First-principles data

crystal; symmetry; case; method; remark; result; lab value
MnP-type PdGe; Pnma; -; PBEsol; -; net spin moment 0.00 μ_B/atom; -
Mo2Nb3Ta2; R-3m, No. 166; -; r2SCAN; -; enthalpy of formation -0.10 eV/atom; -
W2C; Pbcn; -; r2SCAN; -; "root mean square Fermi velocity 5.04 10⁵ m/s; ω_p,a 5.36 eV; plasma frequency along the b axis 4.27 eV; plasma frequency for light polarized along c 5.21 eV"; -
La2N2S; C2/c, No. 15; -; r2SCAN; -; lattice contribution to the thermal conductivity at 300 K, maximized over direction (Boltzmann equation, r2SCAN functional) 3.84 W/(m K); -
RhSrP; P213, No. 198; -; r2SCAN; -; "degree of current spin polarization (negative when minority-spin dominated) 0.00 %; smallest principal value of the plasma frequency tensor 2.43 eV; largest plasma energy ħω_p along any direction 2.43 eV; resistivity–MFP product 39.4 10⁻¹⁶ Ω m²; resistivity times electron mean free path along the axis where the product is smallest 39.4 10⁻¹⁶ Ω m²; resistivity–mean free path product along the least favorable axis 39.4 10⁻¹⁶ Ω m²"; -
Be4CdTe5; I-4, No. 82; carriers: holes, per-atom: 0.1; r2SCAN; -; "superconducting critical temperature T_c at a hole concentration of 0.1 per atom in r2SCAN 1.5 K; T_c (anisotropic, r2SCAN, 0.1 holes/atom) 1.5 K; electron-phonon coupling strength calculated with r2SCAN at a hole concentration of 0.1 per atom 0.48; Allen–Dynes log-average phonon frequency (0.1 holes/atom, r2SCAN) 17.3 meV"; -
Sn3PbO8; P3221, No. 154; -; r2SCAN; -; net spin moment 0.00 μ_B/atom; -
Ti4GeN3; P63/mmc; (10-10) surface; r2SCAN; -; surface energy per unit area 1.76 J m-2; -
Ba2O; P4/nmm, No. 129; -; r2SCAN; -; polarised reflectance contrast ΔR at 633 nm 13 points; -
AlScCO; P63mc, No. 186; -; r2SCAN's bands fitted to HSE06's (with spin-orbit coupling); -; HSE06+SOC band gap of the bands used 2.17 eV; -
UHf3N4; R-3m; -; r2SCAN; the magnetic order is undecided; net spin moment 0.26 μ_B/atom; -
FeMgSi2O6; C2/c, No. 15; -; r2SCAN+U; -; V/N 11.1 Å3/atom; -
BiOS; Cmce; (110) surface; r2SCAN+rVV10; -; surface energy per unit area 0.51 J m-2; -
ZrK2Te3; P21/c, No. 14; -; HSE06; -; calculated E_gap 0.72 eV; -
Sn2BeMgP4; I-4, No. 82; -; r2SCAN; -; lattice contribution to the thermal conductivity at 300 K, maximized over direction (Boltzmann equation, r2SCAN functional) 20.88 W/(m K); -
Al5Ag12Sr2; R-3m, No. 166; (11-23) facet; r2SCAN; -; surface energy per unit area 1.02 J m-2; -
AlTa3; Pm-3n, No. 223; (111) facet; r2SCAN; -; surface energy per unit area 2.29 J m-2; -
Ba4As3; I-43d, No. 220; -; r2SCAN+rVV10; -; "highest magnetic moment on any atom 0.08 μ_B; volume magnetization μ_0M 0.02 T; absolute DOS spin polarization at E_F 20 %"; -
Zr4BN3; Pm-3m, No. 221; (100) facet; r2SCAN; -; surface energy per unit area 1.56 J m-2; -
gallium telluride; R3m, No. 160; -; r2SCAN+D4; -; lattice contribution to the thermal conductivity at 300 K, maximized over direction (Boltzmann equation, r2SCAN functional) 18.53 W/(m K); -
Ruddlesden–Popper Nb2SrLi2O7; Cmcm, No. 63; -; a fit to the RPA's screening (on r2SCAN's bands); -; range-separation parameter μ 1.37 Å⁻¹; -
Bi2Mg2Yb; P-3m1, No. 164; -; r2SCAN; -; V/N 29.7 Å3/atom; volume = 29.57 Å³/atom (173 K, diffraction)
CsCdP; P4/nmm; -; HSE06; -; "calculated min. direct gap 1.16 eV; calculated fundamental gap including spin–orbit effects 1.09 eV; mass density 5.03 g/cm3; energy above the convex hull of competing phases -54 meV/atom"; -
AlPrBa2Se5; Cmc21, No. 36; carriers: both; HSE06; without spin-orbit coupling; "HSE06 minimum direct CB1–CB2 splitting near the CBM 0.16 eV; smallest HSE06 direct gap between the first and second conduction bands near the band edge (up to 5 eV) 0.16 eV; smallest principal hole effective mass (HSE06) 0.31 mₑ; largest eigenvalue of the HSE06 hole effective mass tensor 2.36 mₑ; valence-band DOS effective mass m_d* from HSE06 1.03 mₑ; assured hole DOS mass m_dh calculated with the HSE06 hybrid functional 1.03 mₑ"; -
chromium tantalate; C2/m, No. 12; -; r2SCAN+U; -; enthalpy of formation -2.86 eV/atom; -
tetragonal rutile tin dioxide; -; NSP calculation; r2SCAN; -; calculated min. direct gap 1.73 eV; SnO2 (P42/mnm): band gap = 3.47 eV (298 K)
pyrochlore lutetium stannate; -; -; Boltzmann equation in the hybrid HSE06; -; "wave-like tunneling fraction of κ_L at 300 K from the Boltzmann transport equation with HSE06 27.53 %; anisotropy factor κ_lat(max)/κ_lat(min) at T = 300 K from the BTE with the HSE06 hybrid functional 1.00; HSE06-BTE phonon thermal conductivity at 300 K, minimised over all directions 2.20 W/(m K); average phonon linewidth as a percentage of frequency at 300 K from a BTE calculation at the HSE06 level 6.68 %; average lattice thermal conductivity at 300 K from the Boltzmann transport equation (HSE06) 2.20 W/(m K); directionally averaged HSE06 κ_L at 300 K with 20 nm grains 1.38 W/(m K)"; -
HgBaS2; Pmc21, No. 26; -; Boltzmann equation in r2SCAN; -; "relative coherence contribution to the lattice thermal conductivity at 300 K (BTE, r2SCAN) 13.00 %; κ_L,max/κ_L,min at 300 K (r2SCAN, BTE) 1.76; smallest eigenvalue of the κ_L tensor at 300 K (r2SCAN-BTE) 0.72 W/(m K); mean fractional phonon linewidth at T = 300 K from r²SCAN Boltzmann transport calculations 4.00 %; r2SCAN direction-averaged lattice thermal conductivity κ_L at 300 K 1 W/(m K)"; -
ordered Hf0.8Zr0.2N; I4/m, No. 87; -; r2SCAN; -; "width of the transparency window above the lowest plasmon 0.14 eV; width of the spectral range with hyperbolic behavior 0.00 eV; chroma C* 6; CIE 1976 lightness (L*) 97; a* (redness/greenness) -1; CIELAB b* 6"; -
barium manganate(V); R-3m, No. 166; -; r2SCAN+U; -; net spin moment 0.00 μ_B/atom; -
ordered Mg0.5Cd0.5SnP2; I-4, No. 82; -; HSEsol; -; calculated E_gap 1.72 eV; -
CoGa2Al6; P-62m; -; r2SCAN; -; V/N 15.6 Å3/atom; -